{"compound": "InI (indium(I) iodide)", "space_group": "Cmcm", "method": "DFT-PBE", "electronic contribution to the dielectric constant": 8.34, "measured": "electronic permittivity = 7.7"}
{"compound": "tellurantimony (antimony telluride)", "method": "AM05", "computed Eg^dir [eV]": 0.36}
{"compound": "rock-salt silver bromide", "space_group": "Fm3̄m", "method": "AM05", "zone-center transverse-optic mode frequency ωTO [1/cm]": 77.4, "measured": "zone-centre TO phonon = 79.6 cm⁻¹ (rock-salt)"}
{"compound": "zircon-type dysprosium vanadate", "method": "PBE+U", "remark": "4f levels left out", "computed band gap [eV]": 2.97, "measured": "optical gap = 3.72 eV (roughly, at an unstated temperature, by diffuse reflectance, on a polycrystal)"}